Benchmark for beta-Ga2O3

Thermal expansion at 300 K: measured: 3.65 10⁻⁶/K (295 K, powder X-ray diffraction); 7 10⁻⁶/K | calculated: r2SCAN meta-GGA 5.2 10⁻⁶/K; fully quasi-harmonic phonons in HSE06 (with r2SCAN's k-mesh correction) 5.3 10⁻⁶/K; first-order quasi-harmonic phonons in HSE06 (with r2SCAN's k-mesh correction) 5.2 10⁻⁶/K; DFT (PBEsol) 5.08 10⁻⁶/K; PBEsol, quasi-harmonic to first order 5.5 10⁻⁶/K; r2SCAN, quasi-harmonic to first order 5.1 10⁻⁶/K; PET-OMAD-S (machine-learned potential) 5.904 10⁻⁶/K
Poisson's ratio: measured: 0.31 (single crystal, resonant ultrasound spectroscopy) | calculated: r2SCANh 0.309; optB88-vdW 0.309; DFT (PBE) 0.308; vdW-DF3-opt2 0.309; r2SCAN+D4 0.311; HSE06 hybrid DFT 0.308; rev-vdW-DF2 0.309; revTPSS 0.317; r2SCAN meta-GGA 0.31; PBE0 0.309; BEEF-vdW 0.303; DFT (PBEsol) 0.312; RPBE 0.305; DFT-LDA 0.315